At the Boltzmann equation in r²SCAN+U level, CuMnVO4 (space group #63) shows an average phonon linewidth-to-frequency ratio at 300 K from the Boltzmann transport equation with r2SCAN+U of 13.7 %.

Experimentally, BP (F-43m) has a smallest direct gap of 4.25 eV (film, photo- and electroreflectance). According to HSE06, wurtzite boron monophosphide has a calculated E_g (direct) of 3.62 eV.

Measurements on In3AlP4 (alloy, P63mc) find a band gap of 2.05 eV (nanostructure, 300 K, cathodoluminescence). According to HSE06, In3AlP4 (space group I-42m) has a calculated E_g (direct) of 2.05 eV and a calculated electronic band gap E_g with SOC included of 2.01 eV.

At the r2SCAN level, Zr5S7 (space group #2) shows a width of the spectral range with hyperbolic behavior of 0.00 eV, a chroma C* of 46, a L* of 75, a red–green coordinate a* of 3, a b* color value (+ yellow, − blue) of 46 and a lowest principal plasma energy of 1.17 eV.

At the AMSET without the carriers' screening of phonons (r²SCAN's bands fitted to HSE06's, with spin-orbit coupling) level, Zn2Si2AsP3 (space group #5) shows a polar optical phonon (POP) fraction of intrinsic electron scattering at 600 K of 90 %, an AMSET n-type PF_best/PF_worst at 600 K and the optimal doping for the best axis of 1.2, an AMSET-calculated best-axis power factor (PF) at 600 K, maximized over electron concentration of 43.6 μW/(cm K²), an n-type electrical conductivity from AMSET at a carrier density of 10¹⁹ cm⁻³ and T = 600 K of 140 S/cm and a μ_n from AMSET at 600 K and 10¹⁹ electrons/cm³ of 87 cm2/V·s.

At the r2SCAN level, NdSeF (space group #129) (remark: 4f moments left out) shows a total magnetic moment per atom of 0.00 μ_B/atom.

At the r²SCAN+rVV10 level, BiScTe3 (space group #160) shows a rigidity modulus of 20 GPa and a Young's modulus of 50 GPa.

At the r2SCAN level, Mg2SnGeN4 (space group #31) shows a r2SCAN phonon thermal conductivity in the a direction at 300 K from Boltzmann transport theory of 59.01 W/(m·K), a κ_ph(300 K) parallel to b from the Peierls–Boltzmann equation at the r²SCAN level of 42.13 W/(m·K), a lattice contribution to the c-axis thermal conductivity at 300 K from Boltzmann transport theory at the r2SCAN level of 54.97 W/(m·K), a cutoff MFP giving half of the total lattice thermal conductivity at 300 K by the BTE with the r2SCAN meta-GGA of 390.5 nm, an isotope-pure κ_ph at T = 300 K, averaged over directions (BTE, r2SCAN) of 57.47 W/(m·K) and a four-phonon scattering fraction for heat-carrying modes at 300 K from the Boltzmann transport equation with r2SCAN of 2.1 %.

At the r²SCAN with the coupling to phonons level, Ti4Al2CO (space group #164) shows a γ (r2SCAN, with SOC correction if any) of 9.96 mJ/(mol K²).

At the r2SCAN level, WMo2MnB4 (space group #38) shows a crystallographic density D_x of 9.87 g/cm3, an energy relative to the most stable decomposition products of 24 meV/atom, a crystal binding energy relative to isolated atoms of 6.36 eV per atom and a density of states at the Fermi level of 0.37 per eV per atom.

At the PBEsol level, Ta6Fe16Si7 (space group #225) shows a rigidity modulus of 158 GPa and a Young's modulus of 398 GPa.

According to HSE06, SnW2O8 (space group #13) has a BTE-calculated κ_latt in the direction of easiest heat flow at 300 K (DFT-HSE06) of 10.68 W/(m·K).

According to PBEsol, with HSE06's band energies, Ca2GeSe2S2 (space group #40) has an acoustic phonon contribution to electron resistivity (to the nearest 5%) of 5 %, an electron momentum relaxation time of 14 fs, a mobility of electrons along the most favourable axis, calculated with full matrix elements of 54 cm2/V·s, an abs(S) at n_e = 10¹⁸ cm⁻³ (same model) of 370 μV K⁻¹, a m*_DOS (electrons, HSE06 bands) of 0.48 m₀ and a relative contribution of acoustic modes to the resistivity of holes, to the nearest 5% of 5 %.

According to r2SCAN, Hf2Mo2C3 (space group #166) has a bulk elastic modulus of 264 GPa.

In the lab, NdGaO3 (phase not stated) shows an electronic permittivity of 4.08 (single crystal, 298 K, substrate crystal, infrared reflectivity dispersion analysis). According to HSE06, on the structure from r²SCAN, neodymium gallium oxide (space group #185) has an optical dielectric constant ε_∞ calculated with HSE06 of 3.84.

According to r2SCAN, hexagonal tungsten monocarbide (space group #187) has a total magnetic moment per atom of 0.00 μ_B/atom.

At the r²SCAN+D4 level, ZnMoTeO6 (space group P21212) shows a formation energy from the elements of -1.71 eV per atom.

According to r²SCAN+rVV10, the (001) Hg3BeS4 surface (space group #121) has a VBM depth below vacuum of 5.81 eV.

According to r2SCAN, SrGe4O9 (space group #5) has a crystallographic density D_x of 4.94 g/cm3, an energy relative to the most stable decomposition products of -8 meV/atom and a crystal binding energy relative to isolated atoms of 5.14 eV per atom.

At the r2SCAN level, Sc12Ni6Si (space group Im-3) shows a formation energy from the elements of -0.39 eV per atom.

At the Boltzmann equation in r²SCAN+rVV10 level, Si2Te (space group #63) (temperature: 300, grain: 1) (remark: without scattering by electrons) shows a mean κ_lat at T = 300 K obtained by solving the phonon Boltzmann equation with r2SCAN force constants of 14.82 W/(m·K), a smallest principal value of the lattice thermal conductivity tensor at 300 K from the Boltzmann transport equation with r²SCAN of 1.30 W/(m·K), a ratio of κ_L in the most conductive direction to that in the least conductive at 300 K (Boltzmann transport, r²SCAN) of 19.46 and an isotropically averaged lattice contribution to the thermal conductivity at 300 K for a crystallite size of 1 nm (Boltzmann equation, r2SCAN functional) of 0.698 W/(m·K).

According to HSE06, ordered Rb1.5Na0.5Te (space group #31) has a calculated E_g (direct) of 2.50 eV, a crystallographic density D_x of 3.49 g/cm3 and an energy relative to the most stable decomposition products of 51 meV/atom.

According to r²SCAN's bands fitted to HSE06's (with spin-orbit coupling), chalcopyrite BeSnAs2 has a HSE06+SOC band gap of the bands used of 1.20 eV.

According to r2SCAN, In2GeTe (space group #122) has a maximum zone-center phonon frequency without the nonanalytic correction of 243 cm^-1.